| Compound | Space group | Case | Method | Remark | Result | measured |
|---|---|---|---|---|---|---|
| orthorhombic beryllium silicon nitride | - | Ti at the Si position, 1 in 8 | HSE06 | - | a-axis length 5.015 Å; b-axis length 5.767 Å; c-axis lattice parameter 4.676 Å; mean dopant–neighbour distance over the 4 closest atoms 1.881 Å; lattice volume change on a per-atom basis 2.099 % | - |
| CaNiAsN | P4/nmm, No. 129 | - | HSE06 | - | DOS near E_F (about ±0.2 eV) 0.331 states/eV per atom | - |
| La₁₀ZnAgPb₆ | P-31m, No. 162 | - | HSE06 | - | bulk modulus K 49 GPa | - |
| Y8As3Te4Se | R-3m | - | r2SCAN | - | a-axis length 8.390 Å; c-axis lattice parameter 21.19 Å | - |
| hexagonal gallium(III) sulfide | - | Au at the Ga position (site 1 of 2), 1 in 12 | HSE06 | - | calculated maximum bandgap in the neighbourhood of the Fermi energy 2.256 eV; calculated ε(lowest unoccupied) − ε(highest occupied) 2.256 eV | undoped Ga2S3 (α): band gap = 3.42 eV (77 K, transmission and reflectivity) |
| Nb₅Ge₂Sb | I4/mcm, No. 140 | neutral H interstitial defect, 32-atom cell | vdW-DF3-opt2 | - | DOS near E_F (about ±0.4 eV) 0.588 states/eV per atom | - |
| Pb₂SnS₂Te | P3m1, No. 156 | neutral interstitial S, 36-atom cell | HSE06 | - | maximum host-atom displacement 1.069 Å | - |
| Cu9ZnGa2 | P4/mmm | neutral Cu vacancy (site 4 of 4), 48-atom cell, from the pure elements | r2SCAN | - | defect formation energy 0.85 eV | - |
| LiVTiSe₄ | Cm, No. 8 | (010)-oriented surface, 3.5 Å film | LDA | - | DOS near E_F (about ±0.2 eV) 0.588 states/eV per atom; spin polarization P close to the Fermi level 99.82 %; maximum local spin moment 1.246 μB | - |
| SrCaPtAu | F-43m, No. 216 | (110)-oriented surface, 5.1 Å film | r2SCAN | - | surface energy σ 0.57 J m-2 | - |
| SrCu2Sn | R-3m | - | PBEsol | - | minimum optical phonon frequency ω_min at the Γ point (imaginary modes negative) 56.54 cm-1 | - |
| Mg₂Y₃Au₃Zn | Cm, No. 8 | - | r2SCAN+SOC | - | DOS near E_F (about ±0.4 eV) 0.661 states/eV per atom | - |
| Cu2ZnSnSe4 | I-42m | V substituting for Cu, 1 in 8 | PBEsol | doubtful: the moment doesn't fit the electron count, so bands are partly filled on this k-mesh | total magnetization of the cell 2.432 μB; maximum local spin moment 1.950 μB | - |
| SnZrS₃ | Pnma, No. 62 | - | r2SCAN+D3(BJ) | - | volume 23.9 A^3/atom | volume = 23.63 Å³/atom (295 K, diffraction) |
| galena (lead sulfide) | - | Se at the Pb position, 1 in 16 | PET-OMat-S (machine-learned potential) | - | ΔE_sub 2.59 eV | - |
| OsGe | P2₁3, No. 198 | - | SevenNet-0 (machine-learned potential) | - | volume 14.8 A^3/atom | - |